DFT results

Within DFT-HSE06, Cs₂NaAsBr₂Cl₄ (I4/mmm) is found to have a formation energy per atom of -1.47 eV atom⁻¹.

Within DFT-PBEsol, Ga2STe2 (Imm2) is found to have a formation energy per atom of -0.39 eV atom⁻¹.

Within DFT-r2SCAN, Y₂In₂AlN₅ (R3̄m) (+3% shear strain between [0001] and [11-20]) (remark: without LO-TO splitting) is found to have a highest phonon wavenumber at q = 0 (without LO–TO splitting) of 645 cm⁻¹.

Pb₂Ag₂SeTeF₂ (P4mm) was studied in AM05, where its elastic constant C33 equals 67.84 GPa, its elastic constant C44 equals 29.90 GPa, its ν_VRH equals 0.336, its longitudinal sound velocity vl (polycrystalline) equals 3.345 km/s, its isotropic aggregate VS equals 1.663 km/s and its Debye temperature (elastic) equals 201.8 K.

BaIn₂Ga₂ (I4/mmm) (+3.6% biaxial strain in the (110) plane) was studied in DFT-HSE06 (remark: without LO-TO splitting), where its highest phonon wavenumber at q = 0 (without LO–TO splitting) equals 182 cm⁻¹.

HgZnSSe (R3m) was studied in PET-OMAD-S (machine-learned potential), where its volume per atom equals 23.8 Å³ per atom.

Measurements on CuInS2 (I-42d) find a volume of 21.22 Å³/atom (diffraction). Within PET-OMAD-S (machine-learned potential), roquesite (CuInS₂) is found to have a volume per atom of 20.8 Å³ per atom.

Within r²SCAN+rVV10, MgCd4S2Se3 (R3m) (-1.5% uniaxial strain along [0001]) is found to have a volume per atom of 26.4 Å³ per atom.